Calculated properties

Task: estimate the GGA-PBEsol result for VFe [Pm-3m].
Answer: elastic constant C12 204.9 GPa, elastic constant C44 75.24 GPa, largest spin moment on one atom 0.903 μB, Poisson's ratio (Hill average) 0.378, longitudinal speed of sound in a polycrystal 6.424 km/s and transverse speed of sound in a polycrystal 2.841 km/s
When it is measured, the ordered moment is 1.14 μB (CsCl type, ordered, for Fe, approximate, derived from sublattice moments of 80% ordered sample).

Q: What does GGA-PBEsol give for Fe3Sb [Pm-3m]?
A: The elastic constant C12 is 113.7 GPa, the elastic constant C44 is 77.79 GPa, the largest spin moment on one atom is 2.328 μB, the Poisson's ratio (Hill average) is 0.332, the longitudinal speed of sound in a polycrystal is 4.668 km/s and the transverse speed of sound in a polycrystal is 2.339 km/s.

Task: estimate the GGA-PBE result for face-centered cubic Co.
Answer: elastic constant C12 170.5 GPa, elastic constant C44 142.8 GPa, largest spin moment on one atom 1.680 μB, Poisson's ratio (Hill average) 0.293, longitudinal speed of sound in a polycrystal 6.202 km/s and transverse speed of sound in a polycrystal 3.355 km/s
Measurements on it find a C12 of 160 GPa (298 K), a C44 of 92 GPa (298 K) and a Poisson's ratio of 0.337 (β (fcc), 298 K). Measurements on Co (P63/mmc) find a longitudinal speed of sound of 5.73 km/s (298 K) and a transverse speed of sound of 3.04 km/s. Measurements on Co (cubic close-packed (fcc), nanocrystalline, Fm-3m) find an ordered moment of 1.8 μB (film, 21.6 nm, for Co, 300 K, SQUID magnetometry).

Task: estimate the GGA-PBEsol result for Ni.
Answer: elastic constant C12 180.7 GPa, elastic constant C44 150.6 GPa, largest spin moment on one atom 0.638 μB, Poisson's ratio (Hill average) 0.292, longitudinal speed of sound in a polycrystal 6.283 km/s and transverse speed of sound in a polycrystal 3.406 km/s
As measured, it has a C12 of 150 GPa (10 MHz pulse-echo), a C44 of 118 GPa (fcc, single crystal), an ordered moment of 0.6 μB (fcc, for Ni, 0 K, neutron diffraction), a Poisson's ratio of 0.31 (293 K), a longitudinal speed of sound of 5.63 km/s (293 K, isotropic solid) and a transverse speed of sound of 2990 m/s (polycrystal, unmagnetized).